[PBE+D3] BiSb3Se4Te2 (Pm, no. 6): hole effective mass (harmonic mean over directions) = 0.144 m0
[MACE-MPA-0 (machine-learned potential)] CdZnPbGeO6 (R3, no. 146) (remark: without LO-TO splitting): highest phonon wavenumber at q = 0 (without LO–TO splitting) = 566 cm-1
[PET-OMat-S (machine-learned potential)] Nb3W3C4 (P4mm, no. 99), under an applied pressure of 2.5 GPa: volume per atom = 12.3 Å3/atom
[PET-OMat-S (machine-learned potential)] 4H-SiC (P63mc), +2.4% biaxial strain in the (0001) plane: volume per atom = 11.0 Å3/atom; vs expt.: unstrained SiC (27-layer polytype, R3m): volume 10.34 Å³/atom (diffraction)
[GGA-PBE] CuCo2AlO4 (C2/m, no. 12), -2% equibiaxial strain in (001): near-Fermi-level density of states (DOS, window half-width ≈ 0.2 eV) = 0.338 states/eV per atom, energy relative to the unstrained structure = 9.383 meV/atom, mean in-plane stress σ_∥ (positive = tensile) = -7.242 GPa
[GGA-PBEsol] Na2MgSe2 (Ibam), -1.2% uniaxial strain along [001]: length of lattice vector a = 7.023 angstrom, b = 11.38 angstrom, cell parameter along the c axis = 6.225 angstrom, density = 3.048 g/cm^3, mean distance to the closest neighbouring atom = 2.685 angstrom, distance from selenium to the closest atom in its first coordination shell = 2.564 angstrom
[rev-vdW-DF2] TiSnNbTe6 (Cm, no. 8) (remark: doubtful: it includes the strain energy of another functional's geometry): formation energy = -0.37 eV atom⁻¹
[HSE03] ScLuAl2O6 (P21/c): calculated band gap = 4.50 eV
[GGA-PBEsol] WP2 (Cmc21), +1.12% shear strain between [100] and [010]: mean distance to the closest neighbouring atom = 2.262 angstrom, distance from phosphorus to the closest atom in its first coordination shell = 2.160 angstrom, d_max from P to its first coordination shell = 2.160 angstrom
[GGA-PBEsol] BaPd2P2 (P4/mmm, no. 123), under an applied pressure of 1 GPa: near-Fermi-level density of states (DOS, window half-width ≈ 0.2 eV) = 0.326 states/eV per atom
[Tersoff (force field)] low cristobalite (SiO2): volume per atom = 15.3 Å3/atom; vs expt.: volume 14.11 Å³/atom (10 K, diffraction)
[GGA-PBE] sinoite (Si2N2O), +2.4% axial strain in the [010] direction: length of lattice vector a = 8.908 angstrom, b = 5.681 angstrom, cell parameter along the c axis = 4.885 angstrom, density = 2.692 g/cm^3, mean distance to the closest neighbouring atom = 1.677 angstrom, distance from nitrogen to the closest atom in its first coordination shell = 1.735 angstrom; vs expt.: Si2N2O (Cmc21): a = 8.871, b = 5.491, c = 4.85 Å (diffraction, on the paper's own axes); unstrained Si2N2O (orthorhombic, Cmc21): density 2.81 g/cm³ (theoretical density)
[GGA-PBEsol] B3Sb2As (Imm2), -1.5% biaxial strain in the (001) plane: d_max from B to its first coordination shell = 2.258 angstrom, strain perpendicular to the (001) plane = 0.911 %
[PET-MAD-S 1.6 (machine-learned potential)] W3NbS8 (P-6m2, no. 187) (remark: doubtful: it includes the strain energy of another functional's geometry): formation energy = -0.99 eV atom⁻¹
[GGA-PBEsol] ilmenite-type MgGeO3, under an applied pressure of 3 GPa: volume per atom = 9.6 Å3/atom; vs expt.: MgGeO3 (R-3) at ambient pressure: volume 9.67 Å³/atom (diffraction)
[GGA-PBE] LiAlO2 (P41212, no. 92), +0.8% equibiaxial strain in (001): calculated band gap = 4.43 eV
[SevenNet-0 (machine-learned potential)] TiNiZn2 (P4/mmm, no. 123) (remark: doubtful: it relaxed to a cell whose proportions differ from the given one's by over 8%; without LO-TO splitting): highest phonon wavenumber at q = 0 (without LO–TO splitting) = 218 cm-1
[MACE-MPA-0 (machine-learned potential)] RuFe (Cm, no. 8), +1% (001) biaxial strain, out-of-plane dimension fixed: energy relative to the unstrained structure = 3.235 meV/atom, mean in-plane stress σ_∥ (positive = tensile) = 3.953 GPa
[r²SCAN] GaNbO4 (C2/m), +1.5% biaxial strain in the (010) plane, other dimensions held: calculated lowest direct bandgap = 4.207 eV
[rVV10] InCuSe (Pma2, no. 28): near-Fermi-level density of states (DOS, window half-width ≈ 0.4 eV) = 0.269 states/eV per atom
[rev-vdW-DF2] Mg3GeO4 (C2/m, no. 12): formation energy = -2.21 eV atom⁻¹
[GFN1-xTB (tight binding)] Ge2C3 (R3m): calculated band gap = 0.00 eV
[GGA-PBE] Ca3Ti2SnO9 (Cm, no. 8): average distance from the Ca site to its 8 nearest neighbors = 2.591 angstrom
[GGA-PBEsol] Ru2Ni2GeSi3 (Pm): formation energy = -0.53 eV atom⁻¹
[rigid-ion Morse (force field)] ordered Sn0.25Ge0.25Si0.5O2 (Cmmm, no. 65), -1.6% equibiaxial strain in (001): volume per atom = 9.3 Å3/atom
[r²SCAN] Sr2Ca2As2O (Cmm2, no. 35), -1% equibiaxial strain in (100): hole effective mass (harmonic mean over directions) = 0.572 m0, energy relative to the unstrained structure = 1.966 meV/atom, mean in-plane stress σ_∥ (positive = tensile) = -1.201 GPa
[SevenNet-l3i5 (machine-learned potential)] Ga3LuO6 (R3, no. 146): modulus of rigidity (Hill average) = 66.38 GPa, Young's modulus (Voigt–Reuss–Hill average) = 176.2 GPa, elastic stiffness c11 = 299.7 GPa, elastic stiffness c12 = 154.8 GPa, elastic stiffness c13 = 100.5 GPa, elastic stiffness c33 = 240.7 GPa
[RPBE] ZnSiCS (P3m1, no. 156): volume per atom = 14.7 Å3/atom
[LDA] Ni6Ge2P (P-62m, no. 189), under an applied pressure of 2 GPa: near-Fermi-level density of states (DOS, window half-width ≈ 0.2 eV) = 0.212 states/eV per atom
[GGA-PBEsol] MgZnTe2 (P-4m2): lowest ω_opt(Γ) (< 0 if imaginary) = 52.92 cm-1
[GGA-PBE] hexagonal La2O3 (P-3m1), +2% uniaxial strain along [0001]: lowest ω_opt(Γ) (< 0 if imaginary) = 94.73 cm-1, average high-frequency dielectric constant = 4.721, isotropically averaged refractive index n(λ → ∞) = 2.173, n_e − n_o = -0.042; vs expt.: unstrained La2O3 (P-3m1): electronic permittivity 4 (from refractive index squared), refractive index 2
[GGA-PBE] ω-Ta (P6/mmm): volume per atom = 18.7 Å3/atom; vs expt.: Ta (P-421m): volume 18.41 Å³/atom (diffraction)